First-principles data

According to DFT-PBEsol, Sn2Si6C2Ge5P (P1) (near pair) (remark: doubtful) has an interaction energy of the pair (negative for attraction) of 0.019 eV. According to r2SCAN+rVV10, a (10-11)-oriented surface of ScAl2Si2 (P-3m1) (9.3 Å slab) has a density of states within about 0.2 eV of the Fermi level of 0.355 states/eV per atom. According to hybrid DFT (HSE06), a (100)-oriented surface of orthorhombic SrCuO2 (3.6 Å slab) has a computed band gap of 0.00 eV. Experimentally, SrCuO2 (Cmcm) has an optical gap of 1.42 eV (roughly, for light polarised along the Cu–O chains, at 300 K, by optical absorption and photoreflectance, on a single crystal). At the PET-MAD-S 1.6+D3(BJ) (machine-learned potential) level, Ge3SSe5 (P31m) shows a bulk modulus of 46 GPa.